DFT results

Mg3CdTe4 in P-43m, at 2 GPa; HSE06+BSE; index of refraction n at a wavelength of 589 nm accounting for electron-hole attraction: 2.854
Al2MgO4 spinel, uniaxially strained by +1.2% along [111]; HSE06+BSE; index of refraction n at a wavelength of 589 nm accounting for electron-hole attraction: 1.779; vs measured: unstrained Al2MgO4 (spinel, Fd-3m): refractive index 1.717 (at 589 nm, natural gem spinel)
BN in F-43m, +2% [001] uniaxial strain, lateral dimensions fixed; HSE06+BSE; index of refraction n at a wavelength of 589 nm accounting for electron-hole attraction: 2.249; vs measured: unstrained BN (zincblende, F-43m): refractive index 2.117 (visible range)
spinel CdGa2O4 in Fd-3m; HSE06+BSE; index of refraction n at a wavelength of 589 nm accounting for electron-hole attraction: 2.076
BiO7Y3 in Cmcm; G0W0+BSE; index of refraction n at a wavelength of 589 nm accounting for electron-hole attraction: 2.079
ordered Sr0.25Ca0.75O in Pm-3m, under biaxial strain of +3% in the (001) plane, other dimensions fixed; HSE06+BSE; index of refraction n at a wavelength of 589 nm accounting for electron-hole attraction: 2.020
cubic BAs in F-43m, +3.38% shear strain between [110] and [001]; HSE06+BSE; index of refraction n at a wavelength of 589 nm accounting for electron-hole attraction: 3.363; vs measured: unstrained BAs (F-43m): refractive index 3.02 (single crystal, at 778 nm, Brewster angle)
HfO3Sr in C2/m; HSE06+BSE; index of refraction n at a wavelength of 589 nm accounting for electron-hole attraction: 2.025
CaGeO3 perovskite in Pnma, (100)-plane biaxial strain: -1.5%; G0W0+BSE; index of refraction n at a wavelength of 589 nm accounting for electron-hole attraction: 1.939
tetragonal S2Si in I-42d; HSE06+BSE; index of refraction n at a wavelength of 589 nm accounting for electron-hole attraction: 2.499
Hf3N8Si3 in R-3m; HSE06+BSE; index of refraction n at a wavelength of 589 nm accounting for electron-hole attraction: 2.791
MgLuAlO4 in Imma, +2% uniaxial strain along [010]; HSE06+BSE; index of refraction n at a wavelength of 589 nm accounting for electron-hole attraction: 1.911
BaN2Si in I-42d, (110)-plane biaxial strain: +1.6%; G0W0+BSE; index of refraction n at a wavelength of 589 nm accounting for electron-hole attraction: 2.536
MgS in P63mc, initialized in the P63mc phase; HSE06+BSE; index of refraction n at a wavelength of 589 nm accounting for electron-hole attraction: 2.265; vs measured: MgS (B1, Fm-3m): refractive index 2.271 (at 589 nm)
wurtzite GaN, +4.5% shear, axes [0001] and [1-100]; HSE06+BSE; index of refraction n at a wavelength of 589 nm accounting for electron-hole attraction: 2.465; vs measured: unstrained GaN (wurtzite, P63mc): refractive index 2.35 (at 1000 nm)
GeS5Sr4 in I4, at 2 gigapascals; HSE06+BSE; index of refraction n at a wavelength of 589 nm accounting for electron-hole attraction: 2.636
orthorhombic MgN2Si in Pna21, uniaxially strained by -2.4% along [100]; HSE06+BSE; index of refraction n at a wavelength of 589 nm accounting for electron-hole attraction: 2.145
HNaS in P21/m; HSE06+BSE; index of refraction n at a wavelength of 589 nm accounting for electron-hole attraction: 2.071
CN in Pnnm, (010)-plane biaxial strain: -0.5%; HSE06+BSE; index of refraction n at a wavelength of 589 nm accounting for electron-hole attraction: 2.298; vs measured: CN (Pbca): refractive index 1.462 (film, at 670 nm, 100 K, two-laser interferometry)
ordered Cs0.5K0.5Br in R-3m, at 2 gigapascals; HSE06+BSE; index of refraction n at a wavelength of 589 nm accounting for electron-hole attraction: 1.843
ordered Mg0.5Cd0.5S in R3m; HSE06+BSE; index of refraction n at a wavelength of 589 nm accounting for electron-hole attraction: 2.478
AlLuO6Y2 in R-3, (10-10)-plane biaxial strain: -1%; HSE06+BSE; index of refraction n at a wavelength of 589 nm accounting for electron-hole attraction: 2.089
O6Ta2Zn in P42/mnm, uniaxially strained by +1.5% along [001]; HSE06+BSE; index of refraction n at a wavelength of 589 nm accounting for electron-hole attraction: 2.379
MgAl2HfO6 in R3, on the lattice of MgGa2HfO6; HSE06+BSE; index of refraction n at a wavelength of 589 nm accounting for electron-hole attraction: 1.982
Ba2Ga2O5 in C2/m, on the lattice of Ba2In2O5; HSE06+BSE; index of refraction n at a wavelength of 589 nm accounting for electron-hole attraction: 2.196
AsBiO4 in I41/a; HSE06+BSE; index of refraction n at a wavelength of 589 nm accounting for electron-hole attraction: 2.432; vs measured: refractive index 2.2 (tetrarooseveltite, scheelite type, at 589 nm, mean index)
wurtzite BeTe in P63mc, +2.4% biaxial strain in the (0001) plane; HSE06+BSE; index of refraction n at a wavelength of 589 nm accounting for electron-hole attraction: 2.954; vs measured: unstrained BeTe (F-43m): refractive index 2.65 (at 589 nm)
wurtzite-derived N2SiZn; HSE06+BSE; index of refraction n at a wavelength of 589 nm accounting for electron-hole attraction: 2.300; vs measured: N2SiZn (Pna21): refractive index 2.179 (film, at 676.4 nm, in the basal plane, TE min guided mode, assumed to be n_x)
O4SnZr in Cmmm, SL with (m, n) = (1, 1); G0W0+BSE; index of refraction n at a wavelength of 589 nm accounting for electron-hole attraction: 2.099
CaO in P63/mmc; HSE06+BSE; index of refraction n at a wavelength of 589 nm accounting for electron-hole attraction: 1.921; vs measured: CaO (lime, Fm-3m): refractive index 1.84 (average index)
BaZnBO3F in P-6; HSE06+BSE; index of refraction n at a wavelength of 589 nm accounting for electron-hole attraction: 1.803
Ba2FHI2 in P-4m2, uniaxially strained by -0.8% along [110]; HSE06+BSE; index of refraction n at a wavelength of 589 nm accounting for electron-hole attraction: 2.256